Hf2FeIr2CuGa2 (P-4m2) by HSEsol → density of states within about 0.4 eV of the Fermi level 0.282 states/eV per atom, spin polarisation near the Fermi level 16.16 %, largest spin moment on one atom 1.080 μB
Pt3Al (P4/mbm), Fe substituting for Al, 1 in 8 by r2SCAN+rVV10 (remark: doubtful: it includes the strain energy of another functional's geometry) → substitution energy 1.96 eV
elpasolite Rb₂NaAlF₆ (Fm-3m), substitutional vanadium on the Al site, on 1 of 4 sublattice sites by HSE06 hybrid DFT (remark: doubtful) → calculated widest gap near the Fermi level 3.605 eV
rock salt SrO (Fm-3m), substitutional As on the O site, on 1 of 16 sublattice sites by GGA-PBEsol → largest spin moment on one atom 0.311 μB
Nb3Se4 (P63/m), Lu substituting for Nb, 1 in 12 by r2SCAN meta-GGA → density of states within about 0.4 eV of the Fermi level 0.318 states/eV per atom
Pt₂PdGe (Fmmm), neutral Pt vacancy (13-fold site), supercell size: 32 atoms by r2SCAN meta-GGA → mean outward shift of the defect site's first shell of neighbours -0.073 Å, largest shift of a host atom 0.245 Å
SrAl2 (P6/mmm), (11-20) surface, 6.9 Å film by r2SCAN meta-GGA → density of states within about 0.2 eV of the Fermi level 0.797 states/eV per atom
V₃Cu (Cmmm) by GGA-PBEsol → volume 12.5 Å³/atom
PdAuAgIn (P4₂/mmc), neutral antisite Au on the In sublattice, 32-atom host supercell, chemical potentials taken from the elemental phases by HSE06 hybrid DFT (remark: doubtful: it includes the strain energy of another functional's geometry) → formation energy 0.57 eV
VP₂O₇ (P2₁), substitutional Cr on the vanadium site, on 1 of 4 sublattice sites by r2SCAN meta-GGA → lattice constant a 4.788 Å, lattice constant b 7.863 Å, lattice constant c 6.951 Å, mean distance from the doped site to its 6 nearest neighbours 1.952 Å, change in volume per atom 0.124 %
AgCu₂O₄ (C2/c), substitutional N on the O site, on 1 of 16 sublattice sites by DFT-LDA (remark: doubtful: it includes the strain energy of another functional's geometry) → substitution energy 2.69 eV
Ca₅PdAu₄, slab model of the (110) surface, roughly 8 Å in thickness, outermost Au sites occupied by Ag by optPBE-vdW → work function 3.19 eV
PbZnSeTe, free-standing 2D crystal by HISS (remark: doubtful) → ionization potential 6.44 eV
FeCo₁₄Ge (P4/mmm), neutral Co vacancy (site 1 of 5), 32-atom host supercell, chemical potentials taken from the elemental phases by GGA-PBEsol → formation energy 2.35 eV
YMn6Sn6 (P6/mmm) by r2SCAN meta-GGA → lattice constant a 5.677 Å, lattice constant c 9.181 Å [experiment: a = 5.536, c = 9.019 Å (hexagonal, kagome layers, diffraction)]
Ti₃Ta₃GeSi₂ (P-62m) by HSE06 hybrid DFT → formation energy -0.67 eV/atom